{"compound": "Al3RhIr2Ru3Ti3", "space_group": "No. 44", "method": "LDA", "remark": "doubtful: it includes the strain energy of another functional's geometry", "mixing energy relative to TiRuRhAl and TiRuIrAl in the F-43m structure [meV/atom]": 0.488}
{"compound": "Ag2Sc2S3Se", "space_group": "C2", "method": "r²SCAN", "remark": "without LO-TO splitting", "highest optical phonon frequency at Γ [1/cm]": 350}
{"compound": "RhAgS2", "space_group": "No. 166", "method": "SOGGA", "frequency of the lowest Γ-point optical mode (negative values denote imaginary frequencies) [1/cm]": 67.45}
{"compound": "CuAl4GaO8", "space_group": "R3m", "method": "HSE06", "remark": "doubtful: it includes the strain energy of another functional's geometry", "mixing energy relative to CuGa5O8 and CuAl5O8 in the F-43m structure [meV/atom]": 15.76}
{"compound": "CoLuH6", "space_group": "No. 166", "method": "TPSS", "formation energy per atom [eV atom⁻¹]": -0.30}
{"compound": "Nb3HfN4", "space_group": "No. 139", "method": "PBEsol", "DOS within ~0.2 eV of E_F [states/eV per atom]": 0.459}
{"compound": "L12 Al3Y", "space_group": "No. 221", "observed": "Al3Y (P63/mmc): formation enthalpy -185.6 kJ/mol, or -0.4809 eV/atom (Calvet calorimetry)", "method": "PBEsol", "formation energy per atom [eV atom⁻¹]": -0.45}
{"compound": "GaHgBr", "space_group": "No. 156", "method": "rev-vdW-DF2", "calculated energy band gap [eV]": 0.57}
{"compound": "ordered Hf0.8Zr0.2", "space_group": "No. 87", "method": "HSE06", "frequency of the lowest Γ-point optical mode (negative values denote imaginary frequencies) [1/cm]": 81.69}
{"compound": "CuRu2Nb", "space_group": "No. 123", "method": "PBEsol", "second-order elastic constant C13 [GPa]": 226.0, "second-order elastic constant C33 [GPa]": 332.2, "second-order elastic constant C44 [GPa]": 153.9, "VRH Poisson's ratio": 0.313, "polycrystalline longitudinal sound velocity [km s⁻¹]": 6.125, "polycrystalline transverse sound velocity [km s⁻¹]": 3.195}
{"compound": "Ga2ScYN4", "space_group": "No. 99", "method": "PBEsol", "formation energy per atom [eV atom⁻¹]": -0.97}
{"compound": "Fe3VO6", "space_group": "No. 146", "method": "PBEsol", "remark": "not the ground state", "DOS within ~0.4 eV of E_F [states/eV per atom]": 0.663, "spin polarization around the Fermi energy [%]": -51.49, "isotropic shear modulus μ (Hill approximation) [GPa]": 65.95, "polycrystalline Young's modulus (Hill) [GPa]": 176.9, "maximum atom-resolved spin moment [μB]": 3.643, "VRH Poisson's ratio": 0.341}
{"compound": "ilmenite-type MgGeO3", "system": "(10-10) in-plane biaxial strain of +3%", "observed": "unstrained MgGeO3 (R-3): volume 9.67 Å³/atom (diffraction)", "method": "r²SCAN", "V/N [Å³/atom]": 10.1}
{"compound": "AgAcOSe", "space_group": "No. 129", "method": "r2SCAN+D3(BJ)", "total (electronic + ionic) dielectric constant": 18.2}
{"compound": "InNiPdZn", "space_group": "No. 216", "method": "SOGGA11", "V/N [Å³/atom]": 15.8}
{"compound": "Ca2YSe3", "space_group": "C2/m", "method": "LDA", "DOS within ~0.4 eV of E_F [states/eV per atom]": 0.279}